Calculated properties

PET-OMat-S (machine-learned potential) run on MoSe8Ta2W in Pmm2, neutral selenium vacancy (next to 2 Mo and 1 Ta), 24-atom cell, from the pure elements (remark: doubtful: it includes the strain energy of another functional's geometry) finished: E_form = 2.95 eV
GGA-PBE run on (001) AgLi2Sn2 surface in I41/amd, 19.8 Å film (remark: doubtful: it includes the strain energy of another functional's geometry) finished: γ_surf = 1.04 J m-2
MS2 run on (10-10) w-BN surface, 11.0 Å film finished: electron affinity χ = 2.28 eV [observed: BN (cubic, F-43m): electron affinity = -0.3 eV]
GGA-PBEsol run on (0001) hexagonal-diamond Ge surface in P63/mmc, 9.9 Å film, hydrogen-capped finished: electron affinity χ = 4.13 eV
DFT-LDA run on (100) ordered Hg0.8Zn0.2Te surface in I-4m2, 4.6 Å film finished: electron affinity χ = 3.80 eV
SCAN run on Ge2S2Sc2Se3 in P-3m1 (remark: doubtful: it includes the strain energy of another functional's geometry) finished: ΔH_mix relative to Sc2Ge2Se5 (P-3m1) and Sc2Ge2S5 (P-3m1) = 17.73 meV/atom
GGA-PBE run on (100) D022 Pt3V surface in I4/mmm, 5.8 Å film finished: γ_surf = 2.45 J m-2
DFT-LDA run on (110) N2ScY surface in P4/mmm, 11.7 Å film (remark: doubtful: it includes the strain energy of another functional's geometry) finished: γ_surf = 1.24 J m-2
GGA-PBEsol run on CGeSi2 in P63mc finished: unit-cell parameter a = 3.414 angstrom, c-axis length = 11.85 angstrom
PET-MAD-S 1.6 (machine-learned potential) run on (100) PdPtSi2 surface in Pmn21, 3.6 Å film finished: γ_surf = 1.28 J m-2
GGA-PBEsol run on ordered Ta0.5Nb0.5Al3 in C2/m, zinc substitutional on aluminum (next to 8 Al, 2 Nb and 2 Ta), 1 in 18 finished: electronic density of states near the Fermi level (within about 0.4 eV) = 0.204 states/eV per atom
r2SCAN meta-GGA run on LiLu2Pt in Fm-3m finished: unit-cell parameter a = 6.854 angstrom, calculated density = 11.39 g cm⁻³, mean NN distance = 2.968 angstrom, shortest interatomic distance = 2.968 angstrom
rev-vdW-DF2 run on TiAsCl in P3m1, sheet, 3 layers (remark: doubtful) finished: ionisation energy = 5.16 eV
PET-OMat-S (machine-learned potential) run on ordered MnS0.5Te0.5 in R3m finished: bulk modulus = 26 GPa
GGA-PBE run on (11-20) AlCu surface in P-6m2, 7.0 Å film finished: electron work function = 4.15 eV
WC run on (100) GeSiW surface in I4mm, 6.6 Å film finished: electron work function = 4.74 eV
GGA-PBEsol run on marcasite-type FeSe2 in Pnnm, sulfur substitutional on selenium, 1 in 16 finished: unit-cell parameter a = 4.703 angstrom, lattice parameter b = 5.668 angstrom, c-axis length = 3.532 angstrom, avg. dopant–NN distance (4 neighbors) = 2.325 angstrom, relative change in mean atomic volume = -1.080 %
GGA-PBEsol run on Zn5S3Se2 in C2, (100) surface, 17.3 Å film finished: ionisation energy = 5.73 eV
r2SCAN+D4 run on thorite (O4SiTh), (110) facet, 10.1 Å film finished: electron affinity χ = 2.52 eV
SevenNet-0 (machine-learned potential) run on O6Sr2TiZr in I4/m finished: average volume per atom = 13.3 Å³ per atom
PET-OMat-S (machine-learned potential) run on (11-20) hexagonal TeZn surface in P63mc, 8.6 Å film finished: γ_surf = 0.20 J m-2 [observed: TeZn (F-43m): surface energy = 0.56 J/m² ((110) face, fracture energy, fracture experiments)]
GGA-PBE run on CdHg2S3 in P3m1, (11-20) surface, 4.2 Å film finished: electron affinity χ = 4.12 eV
GGA-PBE run on (010) Au2BaO4Pb surface in C2/m, 7.6 Å film finished: γ_surf = 0.29 J m-2
PBEsol+D3(BJ)-ATM run on 1T-Te2Ti in P-3m1, 2D form, 2 layers finished: electron work function = 4.82 eV [observed: Te2Ti (1T-CdI2 type, P-3m1): work function = 5.5 eV ((001) face, very-low-energy electron diffraction)]